compound; space group; system; functional; remark; result; observed
HfAu2; I4/mmm; -; rev-vdW-DF2; -; "density of states within about 0.2 eV of the Fermi level 0.500 states/eV per atom; mean Fermi velocity 3.192 10⁵ m/s"; -
Heusler FeCo2Ge; -; uniaxial [110] strain of +2.4%; LAK; -; "density of states within about 0.2 eV of the Fermi level 0.147 states/eV per atom; spin polarisation near the Fermi level 98.98 %; largest spin moment on one atom 3.136 μB"; -
Hg4Se3S; Amm2; uniaxial [010] strain of -4.5%; MS2; -; computed band gap 0.00 eV; -
intermetallic Pd2AgAl; P4/mmm; -; PET-OMat-S (machine-learned potential); without LO-TO splitting; highest zone-center phonon frequency 307 cm⁻¹; -
tantalum molybdenum silicide TaMoSi2; Pmm2; -; PBEsol+DMFT; -; "largest lasting moment of a d shell in the paramagnet 0.106 μB; largest instantaneous moment of a d shell 1.739 μB; mass enhancement of the quasiparticles 1.071"; -
zinc nitride ZnN6; P21/c; uniaxial [010] strain of +0.75%; r2SCAN+D3(BJ); -; volume 13.5 Å³ per atom; -
TiGe3C4; P3m1; -; GFN1-xTB (tight binding); -; volume 12.2 Å³ per atom; -
TiSi4C5; I-4; (001) in-plane biaxial strain of +1.2%; hybrid DFT (HSE06); -; computed band gap 2.81 eV; -
intermetallic Ir5In; P-62m; -; DFT (r2SCAN); -; volume 15.2 Å³ per atom; -
cadmium mercury oxide Cd3HgO4; Pm-3m; -; hybrid DFT (HSE06); -; computed band gap 0.00 eV; -
calcium nitride Ca3N2; P-3m1; (10-10) in-plane biaxial strain of +2.4%; SOGGA; -; "energy relative to the unstrained cell 2.980 meV/atom; mean in-plane stress, positive in tension 1.306 GPa"; -
WMoS2Se2; P-6m2; -; optB88-vdW; -; hole mass (harmonic mean over directions) 0.827 m_e; -
Zn2AsBr; P-4m2; -; DFT (PBEsol); without LO-TO splitting; highest zone-center phonon frequency 291 cm⁻¹; -
CsBrF2; R-3m; under biaxial strain of +1.5% in the (0001) plane, other dimensions fixed; DFT (PBEsol); -; "lowest optical phonon at the zone centre (negative if imaginary) 55.36 cm⁻¹; mean electronic relative permittivity 2.700; long-wavelength refractive index (mean over directions) 1.643; birefringence (extraordinary less ordinary index) 0.226"; -
cadmium cobalt phosphide CdCo2P2; I4/mmm; -; hybrid DFT (HSE06); -; volume 12.9 Å³ per atom; -
iridium silicide Ir2Si; P-62m; -; RPA@r2SCAN; -; formation energy -0.29 eV per atom; -
lanthanum indium sulfide LaInS2; Pmma; -; r2SCAN+SOC; -; formation energy -1.27 eV per atom; -
intermetallic Hf2ZnCu; P4/mmm; -; optB88-vdW; -; "density of states within about 0.2 eV of the Fermi level 1.078 states/eV per atom; mean Fermi velocity 2.255 10⁵ m/s"; -
Ag4CuAu3Sb4; I-42m; -; DFT (PBEsol); without LO-TO splitting; highest zone-center phonon frequency 160 cm⁻¹; -
Sr2YAgTe4; P2/m; -; SevenNet-l3i5 (machine-learned potential); -; formation energy -1.30 eV per atom; -
intermetallic NiRhAl2; Fm-3m; -; hybrid DFT (HSE06); -; "density of states within about 0.2 eV of the Fermi level 0.463 states/eV per atom; mean Fermi velocity 6.401 10⁵ m/s; elastic constant C11 165.5 GPa; elastic constant C12 203.0 GPa; elastic constant C44 111.9 GPa"; -
lithium oxide LiO; P-62m; -; DFT (r2SCAN); -; volume 8.0 Å³ per atom; LiO (P63/mmc): volume 8.37 Å³/atom (diffraction)
MgPt2Ga; I4/mmm; -; WC; -; computed band gap 0.00 eV; -
BaCuSn; Imm2; on the lattice of BaAgSn; hybrid DFT (HSE06); -; density of states within about 0.2 eV of the Fermi level 0.143 states/eV per atom; -
WSnS2Se2; P-3m1; -; rVV10; -; formation energy -0.31 eV per atom; -
Ta2MoCN2; Pm; -; hybrid DFT (HSE06); doubtful: it includes the strain energy of another functional's geometry; formation energy -0.72 eV per atom; -
Mg3La3Sc3CdIn2; Imm2; -; optB86b-vdW; -; computed band gap 0.00 eV; -
RbAgI2O6; Pm; -; DFT (r2SCAN); -; "lowest optical phonon at the zone centre (negative if imaginary) -51.15 cm⁻¹; mean electronic relative permittivity 3.589; long-wavelength refractive index (mean over directions) 1.895"; -
TlInCl3; R3; -; DFT (PBEsol); -; volume 31.1 Å³ per atom; -
titanium germanide TiGe2; I4/mmm; -; DFT-LDA; -; volume 15.3 Å³ per atom; TiGe2 (Fddd): volume 15.97 Å³/atom (diffraction)
VTiSiC3; P3m1; -; r2SCAN+D3(BJ)-ATM; -; volume 11.5 Å³ per atom; -
intermetallic Ba2Ni; R-3m; -; DFT (r2SCAN); -; volume 43.1 Å³ per atom; -